Q: What does GGA-PBE give for Cs2Sn2Br3I3 (Cmmm) (-1.5% uniaxial strain along [100]) (remark: doubtful: the gap is so narrow that the bands may be crossed or inverted)?
A: The calculated minimum direct band gap is 0.018 eV.
When unstrained Cs2Sn2Br3I3 (alloy, Pm-3m) is measured, the band gap is 1.56 eV (diffuse reflectance).

Task: estimate the HSE06@PBE result for MgCd2S2Se (P3m1).
Answer: calculated minimum direct band gap 1.988 eV

Task: estimate the GW (G₀W₀@LDA) result for α-MoTe₂ (biaxially strained by +2% in the (0001) plane).
Answer: calculated minimum direct band gap 1.226 eV
In the lab, unstrained MoTe2 (P63/mmc) shows a smallest direct gap of 1.06 eV (spectroscopic ellipsometry).

Task: estimate the HSE06@PBE result for yttrium niobium oxide (YNbO₄) (P2/c) (biaxially strained by -1.5% in the (010) plane).
Answer: calculated minimum direct band gap 5.743 eV
When unstrained YNbO4 (monoclinic fergusonite, C2/c) is measured, the band gap is 4.55 eV (powder, UV-vis diffuse reflectance).